Computed values

compound	space group	system	functional	result	measured
CuLi2Ge	F-43m, no. 216	-	PBEsol	bulk elastic modulus 68 GPa	-
Ru	-	at 6 GPa	PET-OMAD-S (machine-learned potential)	mean atomic volume 13.1 Å^3/atom	Ru (P63/mmc) at ambient pressure: volume = 13.57 Å³/atom (diffraction)